Calculated properties

At the r²SCAN level, TlAg<sub>3</sub>Se<sub>2</sub> (C2/m) shows a mean atomic volume of 24 A^3/atom.
At the PET-OMat-S (machine-learned potential) level, HfZrCoP (P2<sub>1</sub>/m) (-0.75% uniaxial strain along [100]) shows a mean atomic volume of 16 A^3/atom.
According to GGA-PBE, Ti<sub>2</sub>Si<sub>2</sub>MoC<sub>5</sub> (R3m) (-0.5% biaxial strain in the (10-10) plane) has a mean atomic volume of 12 A^3/atom.
According to r²SCAN, WMoCSi (P3m1) (+2% biaxial strain in the (0001) plane) has a mean atomic volume of 13 A^3/atom.
At the GGA-PBE level, PdAu (R-3m) (+2.25% biaxial strain in the (10-10) plane) shows a mean atomic volume of 17 A^3/atom.
At the PET-OMAD-S (machine-learned potential) level, Ga<sub>4</sub>Al<sub>4</sub>As<sub>7</sub>Sb (Pm) (-3% uniaxial strain along [001]) shows a mean atomic volume of 23 A^3/atom.
At the GGA-PBEsol level, BaH<sub>2</sub> (Fm-3m) shows a mean atomic volume of 20 A^3/atom. In the lab, BaH2 (Pnma) shows a volume of 18.54 Å³/atom (diffraction).
At the GFN1-xTB (tight binding) level, TiVC<sub>2</sub> (R-3m) (-2% biaxial strain in the (11-20) plane) shows a mean atomic volume of 9 A^3/atom.
According to GFN1-xTB (tight binding), SnGeSi<sub>4</sub> (Imm2) (-0.75% biaxial strain in the (001) plane) has a mean atomic volume of 24 A^3/atom.
At the r²SCAN level, Ta5NbC3 (Cm) shows a mean atomic volume of 14 A^3/atom.
According to PET-OMat-S (machine-learned potential), Pd2Co2GeSi (P-6m2) (remark: not the ground state) has a mean atomic volume of 13 A^3/atom.
According to r²SCAN, LuAgSe<sub>2</sub> (P2<sub>1</sub>2<sub>1</sub>2<sub>1</sub>) has a mean atomic volume of 24 A^3/atom.